Simulation summary

Task: estimate the DFT (PBEsol) result for Mg3Sb2 (P-3m1) (remark: doubtful: the gap is so narrow that the bands may be crossed or inverted).
Answer: calculated minimum vertical band gap 1.091 eV

Task: estimate the DFT (PBEsol) result for WMoO6 (I4/mmm) (+1.5% biaxial strain in the (100) plane).
Answer: calculated minimum vertical band gap 0.248 eV

Q: What does r2SCAN meta-GGA give for Sc3Ga2AlN6 (Cm) (at 12 GPa)?
A: The calculated minimum vertical band gap is 2.575 eV.

Q: What does PBE0@PBE give for ordered Ge0.5Si0.5O2 (P63) (at 9 GPa)?
A: The calculated minimum vertical band gap is 7.309 eV.

Q: What does HSE06@PBE give for InB5N6 (P-62m)?
A: The calculated minimum vertical band gap is 4.670 eV.

Task: estimate the DFT (PBE) result for Al2PAs (P3m1) (-3% uniaxial strain along [0001], other dimensions held).
Answer: calculated minimum vertical band gap 1.728 eV

Q: What does HSE06@PBE give for Sr2HfZrO6 (P21/c) (biaxially strained by +2.4% in the (001) plane, cell otherwise fixed)?
A: The calculated minimum vertical band gap is 5.525 eV.

Q: What does HSE06 hybrid DFT give for SnGe4Se2Te3 (Cm)?
A: The calculated minimum vertical band gap is 0.245 eV.

Task: estimate the HSE06@PBE result for cubic LaAlO3 (Pm-3m) (uniaxial [111] strain of -1.5%).
Answer: calculated minimum vertical band gap 5.245 eV
Measurements on unstrained LaAlO3 (perovskite, R-3c) find a band gap of 5.6 eV.

Task: estimate the HSEsol result for TiO2 (P6222).
Answer: calculated minimum vertical band gap 4.922 eV
Experimentally, TiO2 (anatase, I41/amd) has a smallest direct gap of 3.98 eV (experiment quoted from earlier work).

Task: estimate the PBE+D3(BJ) result for BaPbSn2O6 (Amm2) (ε_biax = -0.5% in the (001) plane).
Answer: calculated minimum vertical band gap 1.878 eV

Q: What does HSEsol give for orthorhombic La2Ti2O7 (Cmc21) (biaxially strained by -1.5% in the (010) plane, cell otherwise fixed)?
A: The calculated minimum vertical band gap is 4.478 eV.
Experimentally, unstrained La2Ti2O7 (monoclinic perovskite, P21) has a band gap of 3.8 eV.

Q: What does DFT (PBE) give for Sn2CO6 (C222) (at 3 GPa)?
A: The calculated minimum vertical band gap is 1.694 eV.

Task: estimate the GFN1-xTB (tight binding) result for WTiSSe3 (P3m1) (ε_biax = -4.5% in the (0001) plane).
Answer: calculated minimum vertical band gap 0.398 eV

Q: What does GFN1-xTB (tight binding) give for an ultrathin sheet of MoS2 (uniaxial strain ε_yy = +1.6%, y in-plane and ⊥ shortest lattice vector)?
A: The calculated minimum vertical band gap is 1.344 eV.

Q: What does HSE06@PBE give for Pb3HgS2Se2 (Cm)?
A: The calculated minimum vertical band gap is 1.551 eV.

Q: What does PBEsol+D3 give for Cd5S2Se2Te (I-4m2)?
A: The calculated minimum vertical band gap is 0.636 eV.

Task: estimate the GW (G₀W₀@PBE) result for SnTeO4 (Cmmm).
Answer: calculated minimum vertical band gap 2.609 eV

Q: What does DFT (PBE) give for HfZr2TiO8 (Cmm2)?
A: The calculated minimum vertical band gap is 2.627 eV.

Task: estimate the DFT (PBEsol) result for GaSc2N3 (P3m1).
Answer: calculated minimum vertical band gap 0.841 eV

Task: estimate the rev-vdW-DF2 result for zinc blende GaN.
Answer: calculated minimum vertical band gap 1.636 eV
When it is measured, the band gap is 3.28 eV (zinc blende, direct).

Task: estimate the PBE0 result for GeHfO3 (Amm2).
Answer: calculated minimum vertical band gap 4.897 eV

Task: estimate the GW (G₀W₀@PBE) result for CdI2-type MgCl2 (ε_biax = +1% in the (0001) plane).
Answer: calculated minimum vertical band gap 7.979 eV
As measured, unstrained MgCl2 (R-3m) has a band gap of 9.2 eV.

Q: What does GW (G₀W₀@PBE) give for cinnabar (HgS) (biaxially strained by -3% in the (0001) plane, cell otherwise fixed)?
A: The calculated minimum vertical band gap is 1.637 eV.
As measured, unstrained HgS (P3121) has a band gap of 2.0 eV (red form).